Calculated properties

Within MS-PBEl, rhombohedral lanthanum ferrite is found to have a near-Fermi-level density of states (DOS, window half-width ≈ 0.4 eV) of 0.326 states/eV per atom, a spin polarisation near the Fermi level of -35.24 % and a maximum site-projected spin moment of 3.907 μ_B. In the lab, LaFeO3 (orthorhombic perovskite, Pnma) shows an ordered moment of 4.6 μB (for Fe).

A neutral Ni vacancy (site 1 of 3) in ScNi7 (P-6m2) (24-atom cell) was studied in DFT-PBEsol, where its near-Fermi-level density of states (DOS, window half-width ≈ 0.4 eV) equals 1.319 states/eV per atom, its spin polarisation near the Fermi level equals -39.15 %, its total spin moment m_s of the cell equals 7.061 μ_B and its maximum site-projected spin moment equals 0.446 μ_B.

Within DFT-PBEsol, RuNi5 (Pmmn) is found to have a near-Fermi-level density of states (DOS, window half-width ≈ 0.4 eV) of 1.619 states/eV per atom, a spin polarisation near the Fermi level of -12.29 % and a maximum site-projected spin moment of 0.586 μ_B.

Ge7Si6C3 (R3m) was studied in GFN1-xTB (tight binding), where its near-Fermi-level density of states (DOS, window half-width ≈ 0.4 eV) equals 0.113 states/eV per atom.

A neutral yttrium-site vacancy (next to 1 As, 2 P and 3 Se) in Y4AsPSe2 (P2/m) (32-atom cell) was studied in DFT (r2SCAN), where its near-Fermi-level density of states (DOS, window half-width ≈ 0.4 eV) equals 0.271 states/eV per atom.

Within DFT (r2SCAN), NbRh3Co3Al (Amm2) is found to have a near-Fermi-level density of states (DOS, window half-width ≈ 0.4 eV) of 0.979 states/eV per atom.

A rhodium-on-iridium substitution in FeIr3 (Pm-3m) (1 in 24) was studied in r2SCAN+rVV10, where its near-Fermi-level density of states (DOS, window half-width ≈ 0.4 eV) equals 0.861 states/eV per atom, its spin polarisation near the Fermi level equals 23.20 %, its total spin moment m_s of the cell equals 29.72 μ_B and its maximum site-projected spin moment equals 3.284 μ_B.

A silicon-on-aluminum substitution (9-fold site) in La3NiAl5 (P31m) (1 in 15) was studied in BEEF-vdW, where its near-Fermi-level density of states (DOS, window half-width ≈ 0.4 eV) equals 0.680 states/eV per atom.

Sr4Ag (R-3m) was studied in DFT (r2SCAN), where its near-Fermi-level density of states (DOS, window half-width ≈ 0.4 eV) equals 1.016 states/eV per atom.

Within HISS+SOC, Ge4Sb2Te5Se (Pm) is found to have a near-Fermi-level density of states (DOS, window half-width ≈ 0.4 eV) of 0.197 states/eV per atom.

PdAgS4 (P2/c) was studied in vdW-DF-cx, where its near-Fermi-level density of states (DOS, window half-width ≈ 0.4 eV) equals 0.516 states/eV per atom.

Within r2SCAN+SOC, TaPt2 (I4/mmm) is found to have a near-Fermi-level density of states (DOS, window half-width ≈ 0.4 eV) of 0.377 states/eV per atom.